BIrY (space group Pnma, No. 62) by DFT-r2SCAN -> volume per atom 16.6 Å³/atom
CrO2 (space group C2/m) by r²SCAN+U -> volume per atom 9.8 Å³/atom [measured: CrO2 (P42/mnm): volume = 9.50 Å³/atom (diffraction)]
C3Lu2N6 (space group R32, No. 155) by DFT-r2SCAN -> shear elastic modulus 29 GPa, elastic modulus (E) 77 GPa
HOTl (space group P2_1, No. 4) by DFT-HSE06 -> theoretical band gap 2.03 eV
HgCl2 (space group Pnma) by DFT-HSE06 -> theoretical smallest valence-to-conduction band separation at the same k-point 4.11 eV [measured: optical gap = 4.45 eV (300 K, optical absorption edge)]
As2Ba2CrO2Zn2 (space group I4/mmm, No. 139) by DFT-r2SCAN -> volume per atom 19.2 Å³/atom
Ag2FeO3 (space group C2, No. 5) by DFT-r2SCAN -> formation energy from the elements -0.76 eV/atom
Cs2O3Zr (space group Cmcm, No. 63) by HSEsol -> volume per atom 20.9 Å³/atom
BeGeMn (space group P6_3/mmc, No. 194) by DFT-r2SCAN -> volume per atom 12.8 Å³/atom
CsGeBr2Cl (space group Cm) by r²SCAN+rVV10 -> volume per atom 33.8 Å³/atom
BiCs3F6 (space group P4_2/m, No. 84) by DFT-r2SCAN -> magnetization M 0.00 μB per atom
K2MgPdF6 (space group Pmma) by DFT-r2SCAN -> calculated density 3.76 g/cc, cohesive energy (E_coh) 4.08 eV/atom
CO3V (space group R-3c, No. 167) by a test of r²SCAN+U's magnetic order (no splitting calculated) -> HSE06 mean altermagnetic band splitting 0.000 eV
BaO6Pa2 (space group P-3m1, No. 164) by DFT-r2SCAN -> high-frequency dielectric constant ε_∞ 4.84, lowest zone-centre optical mode frequency 87 1/cm, frequency of the highest optical mode at the Γ point (LO–TO splitting included) 715 1/cm
Na3O4P (space group P-43m, No. 215) by DFT-r2SCAN -> calculated density 2.53 g/cc, formation energy ΔE_cp relative to the most competing phases 78 meV/atom, cohesive energy (E_coh) 4.54 eV/atom [measured: Na3O4P (P-421c): cohesive energy = 3550.7 kJ/mol (enthalpy of atomisation at 298.15 K)]
CsF6V (space group P6_3mc, No. 186) by r²SCAN+rVV10 -> magnetization M 0.00 μB per atom
pyrochlore O7Ti2Yb2 by DFT-r2SCAN (remark: the magnetic order is undecided) -> max. atomic moment 0.90 Bohr magnetons, magnetization 0.19 T [measured: ordered moment = 0.87 μB (for Yb, neutron powder diffraction)]
MnSiSrTe4 (space group I-4, No. 82) by DFT-PBEsol -> max. atomic moment 4.07 Bohr magnetons, magnetization 0.00 T, energy of the lowest non-ferromagnetic order relative to the ferromagnetic state -27 meV per magnetic atom
F6NiRb2V (space group Fm-3m, No. 225) by r²SCAN+U -> max. atomic moment 2.31 Bohr magnetons, magnetization 0.41 T, energy of the lowest non-ferromagnetic order relative to the ferromagnetic state 6 meV per magnetic atom
Cl4Rb2V (space group Cmcm, No. 63) by r²SCAN+rVV10 -> magnetization M 0.00 μB per atom
LiNb2Se6Ta (space group P6_322, No. 182) by PET-MAD, harmonic (on a structure that the potential relaxed and DFT didn't) -> MLIP-predicted lowest ω_opt(Γ) (< 0 if imaginary) 28 1/cm, highest zone-centre mode wavenumber from an ML force field neglecting LO/TO splitting 301 1/cm, lowest cell-doubling zone-boundary phonon frequency (MLIP, imaginary modes shown as negative) 19 1/cm, largest imaginary phonon frequency from a machine-learning potential (given as negative, 0 if none) 0 1/cm, phonon ω_max (MLIP) 301 1/cm, average phonon frequency from a machine-learning interatomic potential 166 1/cm
Ba2MoO6Ti (space group P4/mmm, No. 123) by DFT-r2SCAN -> magnetization M 0.00 μB per atom
Cs3CuBr2F3 (space group P-1) by DFT-r2SCAN -> formation energy from the elements -2.17 eV/atom
PHF2 (space group Pnma) by r²SCAN+D4 -> magnetization M 0.00 μB per atom